{"compound": "monoclinic HfTiV2O8", "space_group": "#6", "system": "(001) biaxial strain, ε = -3%", "method": "r2SCAN", "near-Fermi-level density of states (DOS, window half-width ≈ 0.4 eV) [states/eV per atom]": 0.148, "electron spin polarization in an energy window around EF [%]": 99.66, "highest spin moment of any atom [μB]": 1.090}
{"compound": "WC-type MoN", "space_group": "#187", "method": "PET-OMAD-S (machine-learned potential)", "remark": "doubtful: it includes the strain energy of another functional's geometry", "formation energy from the elements [eV atom⁻¹]": -0.53, "expt.": "MoN (phase not stated): formation enthalpy -70 kJ/mol"}
{"compound": "tetragonal CuAgCl2", "space_group": "#123", "system": "lattice fixed to that of NaAgCl2", "method": "PBE", "calculated bandgap [eV]": 0.00}
{"compound": "MnFe2Co2Ni7", "space_group": "Pmmm", "method": "LDA", "net spin moment [μB per atom]": 1.31}
{"compound": "InScO3", "space_group": "C2/m", "method": "SevenNet-0+D3(BJ) (machine-learned potential)", "G_VRH [GPa]": 35.17, "VRH-averaged elastic modulus E [GPa]": 97.17}
{"compound": "cubic NaNbO3", "method": "r2SCAN", "calculated bandgap [eV]": 2.09, "expt.": "band gap 3.29 eV (cubic perovskite)"}
{"compound": "KMnF3", "space_group": "P4/mmm", "method": "HSEsol", "highest spin moment of any atom [μB]": 4.629, "expt.": "KMnF3 (Pnma): ordered moment 4.8 μB (for Mn, give or take 0.2, at 10 K, by neutron diffraction, on a powder)"}
{"compound": "trigonal ordered HgSe0.75Te0.25", "space_group": "#156", "method": "r2SCAN", "remark": "doubtful: it includes the strain energy of another functional's geometry", "formation energy from the elements [eV atom⁻¹]": -0.21}
{"compound": "HfTaMoC3", "space_group": "P-3m1", "system": "-1.5% uniaxial strain along [11-20]", "method": "r2SCAN", "calculated bandgap [eV]": 0.00}
{"compound": "h-BN", "system": "under uniaxial strain of +1.5% in the [1-100] direction", "method": "rev-vdW-DF2", "a [angstrom]": 2.538, "lattice constant c [angstrom]": 6.590, "volumetric mass density [g/cm^3]": 2.263, "mean nearest-neighbour distance [angstrom]": 1.455, "minimum first-shell distance around B [angstrom]": 1.455, "longest B bond length in the first coordination shell [angstrom]": 1.467, "expt.": "unstrained BN (hexagonal, P63/mmc): a = 2.51, c = 6.69 Å (293 K); unstrained BN (layered, graphite-like, P63/mmc): density 2.25 g/cm³"}
{"compound": "BiSb", "space_group": "R3m", "method": "LDA", "bulk modulus K [GPa]": 46}
{"compound": "orthorhombic ScCuSTe", "space_group": "#25", "method": "PET-OMat-S (machine-learned potential)", "formation energy from the elements [eV atom⁻¹]": -0.94}